First-principles data

Cd2ZnSeTe2 (space group #119), +3.6% shear deformation between [001] and [100] by rev-vdW-DF2 -> computed VBM–CBM gap 0.4 eV
chalcopyrite ZnSiP2 (space group I-42d) by PBEsol on HSE06 bands + SOC -> directionally averaged electron mobility at 300 K 601.8 cm2/V·s, in-plane (basal) electron mobility at 300 K 766.3 cm2/V·s, electron mobility μe in the c direction at 300 K 272.8 cm2/V·s [experimental value: electron mobility = 100 cm²/(V s) (n-type, 1e17-1e18 cm-3), electron mobility = 100 cm²/(V s) (chalcopyrite)]
InHOSe (space group #11), at the lattice parameters of LuHOSe by r2SCAN -> computed VBM–CBM gap 0.3 eV
Ga2AlN3 (space group #119), -1.6% uniaxial deformation along [110] by TASK -> computed VBM–CBM gap 3.6 eV [experimental value: Ga2AlN3 (alloy, P63mc): band gap = 4.09 eV (film, photoluminescence peak)]
MgLiAgTiSe4 (space group #82) by vdW-DF -> θD^el 183.6 K
B2 ScPt by LDA -> N(E) within ~0.4 eV of EF 0.644 states/eV per atom
L10 IrMn (space group #123) by r2SCAN -> volume per atom 14 Å³ per atom [experimental value: volume = 13.53 Å³/atom (diffraction)]
TaNbSi (space group #69) by PBEsol -> formation energy from the elements -0.6 eV per atom
LaMgPd2Zn (space group #119) by SCAN+rVV10 (remark: doubtful: it includes the strain energy of another functional's geometry) -> formation energy from the elements -0.7 eV per atom
YVO4 (yttrium vanadate) (space group #13) by PBEsol (remark: doubtful: it relaxed to a cell whose proportions differ from the given one's by over 8%) -> formation energy from the elements -3.1 eV per atom
Be2PbZnTe4 (space group P3m1) by HSE06 -> computed direct band gap 1.649 eV
Sr2AuP (space group #166) by PET-OMat-S (machine-learned potential) -> Voigt–Reuss–Hill shear modulus 19.43 GPa, Young's modulus (Voigt–Reuss–Hill average) 47.88 GPa, elastic modulus C11 58.81 GPa, elastic modulus C12 18.63 GPa, elastic modulus C13 19.11 GPa, elastic modulus C33 40.60 GPa